| formula | symmetry | case | functional | remark | result | experiment |
|---|---|---|---|---|---|---|
| CdSSeZn | Pmm2 | - | DFT-PBEsol | - | calculated widest gap near the Fermi level 0.965 eV; calculated gap between filled and empty levels 0.965 eV | Cd0.5Zn0.5S0.5Se0.5 (wurtzite, P63mc): band gap 2.45 eV (film, 300 K, optical transmission) |
| HfPdZn₄(101) surface | P4/mmm | 11.5 Å thick layer | DFT-HSE06 | - | work function 4.09 eV | - |
| As₂GeSc₆Te₃ | P1̄ | neutral As-on-Te antisite (AsTe) (site 2 of 2), supercell size: 36 atoms | DFT-HSE06 | - | density of states within about 0.4 eV of the Fermi level 0.288 states/eV per atom | - |
| Cu₃Si | - | film, in (0001) orientation,, around 8 Å in thickness | BLYP | - | density of states within about 0.2 eV of the Fermi level 0.249 states/eV per atom | - |
| CN₂Nb₃ | P6̄m2 | substitutional O impurity at the N site (ON) (site 2 of 3), 1 of 16 replaced | DFT-PBEsol | - | density of states within about 0.4 eV of the Fermi level 0.363 states/eV per atom | - |
| Cu2CoRhAl7 | C2 | - | DFT-r2SCAN | - | mean distance from Co to its 10 nearest neighbours 2.591 Å; mean distance from Rh to its 10 nearest neighbours 2.617 Å | - |
| Ca₂Ga₄SiZn₃ | P4̄m2 | neutral Zn-site vacancy (VZn) (5-fold site), pure-element reservoirs, 30-atom supercell | DFT-HSE06 | doubtful: it includes the strain energy of another functional's geometry | defect formation energy 0.84 eV | - |
| B₂CuO₅Ra | C2 | substitutional Au impurity at the Cu site (AuCu), 1 of 6 replaced | DFT-HSE06 | doubtful | calculated widest gap near the Fermi level 2.300 eV | - |
| GaInP₂ | P3m1 | neutral P-site vacancy (VP) (next to 3 Ga and 1 In), supercell size: 36 atoms | PBE0 | - | largest spin moment on one atom 0.059 μB | - |
| F₆GeK₂(110) surface | Fm3̄m | 8.7 Å thick layer | HISS | - | electron affinity 1.50 eV | - |
| V2GaC | P63/mmc | Co substituting for Ga, 1 in 8 | MACE-MPA-0 (machine-learned potential) | - | substitution energy 1.40 eV | - |
| PtS2 | Fd-3m | (001) surface, 7.5 Å film | DFT-HSE06 | - | calculated smallest direct gap 0.590 eV | - |